Simulation summary

According to MACE-MPA-0 (machine-learned potential), Pd8In3Sb in P-6m2 has a C44 of 12.29 GPa, a ν_VRH of 0.415, a longitudinal wave speed c_L in a polycrystal of 3.776 km/s, a v_t (polycrystal) of 1.442 km/s and a Debye temperature derived from elastic moduli of 188.1 K.
According to SevenNet-l3i5 (machine-learned potential), hcp Al (started as hcp) has a G_VRH of 17.27 GPa, an E_Hill of 48.07 GPa and a structural energy difference ΔE relative to the fcc phase of 4.80 meV/atom. Experiment gives Al (Fm-3m) a Young's modulus of 68 GPa. Experiment gives Al (fcc, Fm-3m) a shear modulus of 26.2 GPa (99.996 mass% purity).
At the DFT-PBE level, ordered Mg0.25Cd0.5Hg0.25Te in Cm shows a density ρ of 5.546 g/cm^3, an average nearest-neighbor distance ⟨d_NN⟩ of 2.843 Å, a cell length a of 15.48 Å, a b-axis lattice constant of 4.678 Å, a unit cell dimension c of 8.064 Å and a β angle of the conventional unit cell of 100.1 degrees.
According to PET-OMat-S (machine-learned potential), ordered PbS0.5Te0.5 in P3m1 (remark: without LO-TO splitting) has a highest phonon wavenumber at q = 0 (without LO–TO splitting) of 184 cm^-1.
According to DFT-r2SCAN, diamond cubic Si in Fd-3m has a G_VRH of 68.77 GPa, an E_Hill of 166.9 GPa, a relative energy vs. the Cmcm polymorph of -110.7 meV/atom, a ν_VRH of 0.213 and an empirical Vickers hardness estimate of 10.38 GPa. In the lab, Si (Fd-3m) shows a shear modulus of 66.6 GPa (isotropic aggregate from single-crystal elastic constants), a Young's modulus of 165 GPa (single crystal, whisker), a Poisson's ratio of 0.28 (diamond cubic, 300 K, (100) orientation) and a microindentation hardness of 1150 kgf/mm².
According to DFT-PBE, cubic BaSnO3 in Pm-3m (-1.5% biaxial strain in the (111) plane) has a cell volume per atom of 14.3 Å^3/atom. In experiments on unstrained BaSnO3 (Pm-3m), the volume is 13.87 Å³/atom (diffraction).
According to DFT (LDA), Ge2 Si1 Sn3 in Imm2 (+2% biaxial strain in the (001) plane) has a theoretical band gap of 0.00 eV.
According to DFT (LDA), ordered TiS1.5Se0.5 in P3m1 (remark: without LO-TO splitting) has a highest phonon wavenumber at q = 0 (without LO–TO splitting) of 402 cm^-1.
At the DFT (LDA) level, C4 Ta3 W1 in P-1 (C2/m order with 42% unlike pairs) shows a density of states within about 0.4 eV of the Fermi energy of 0.328 states/eV per atom and a total-energy difference E − E(ordered C2/c) of 0.197 meV/atom.
At the PET-OMat-S (machine-learned potential) level, P2 Ta1 V1 in P4/mmm (remark: not the ground state) shows a cell volume per atom of 15.6 Å^3/atom.
At the DFT-r2SCAN level, hexagonal K3Sb shows a cell length a of 6.076 Å, a unit cell dimension c of 10.77 Å, a density ρ of 2.305 g/cm^3 and an average nearest-neighbor distance ⟨d_NN⟩ of 3.546 Å. As measured, it has a = 6.037 Å and a density of 2.35 g/cm³ (Na3As type).
According to DFT-PBE, ordered Sn0.5Si0.5O2 in F222 has an effective mass of electrons of 0.60 m_e.
According to DFT-PBE, FeAsS in P21/c (+1% biaxial strain in the (100) plane) has an effective mass of electrons of 2.87 m_e.
According to DFT-PBE, K2Sn2CS in P3m1 has a density of states within about 0.2 eV of the Fermi energy of 0.747 states/eV per atom.
According to PBE+U, Eu1 Ge1 O5 Zr1 in P-1 has a cell length a of 5.899 Å, a b-axis lattice constant of 5.906 Å and a unit cell dimension c of 7.621 Å.
According to DFT-r2SCAN, Cu3 Pd3 Sn2 in R-3m (at 4 GPa) has a ΔV/V_0 of -2.508 %.
At the DFT-PBEsol level, Pb2SiSe4 in P21/c (+1.5% biaxial strain in the (001) plane) shows an effective mass of electrons of 0.42 m_e.
According to optB88-vdW, ordered W0.5Mo0.5Se2 in P-6m2 has a min. optical phonon freq. at Γ (imag. as negative) of 23.10 cm^-1.
According to DFT-PBE, a sheet of As4P3Br3 (+2.4% uniaxial strain along a shortest lattice vector) has an in-plane lateral strain of -0.210 %.
At the WC level, a freestanding sheet of Pt1 Se2 Te2 Zr1 (+3% biaxial strain in its plane) (remark: doubtful) shows an E_vac − E_CBM of 4.60 eV.
At the DFT-r2SCAN level, Lu1 O3 Y1 in P2_1/m (on the lattice of LaLuO3) shows a theoretical lowest direct band-gap energy E_dir of 4.469 eV.
According to DFT-PBE, NbCo2 in P63/mmc (remark: doubtful) has a formation energy of -0.15 eV atom⁻¹. Experiment gives NbCo2 (Fd-3m) a formation enthalpy of -13.7 kcal/mol (298 K).
According to DFT-PBE, rocksalt ScN in Fm-3m (-0.75% biaxial strain in the (001) plane) has a theoretical band gap of 0.00 eV. When unstrained ScN (Fm-3m) is measured, the band gap is 0.9 eV.
According to DFT-PBE, ordered Sn0.5Ge0.5Se0.5Te0.5 in R3m (+2% uniaxial strain along [0001]) has a mean transverse strain ε_trans of -0.397 %.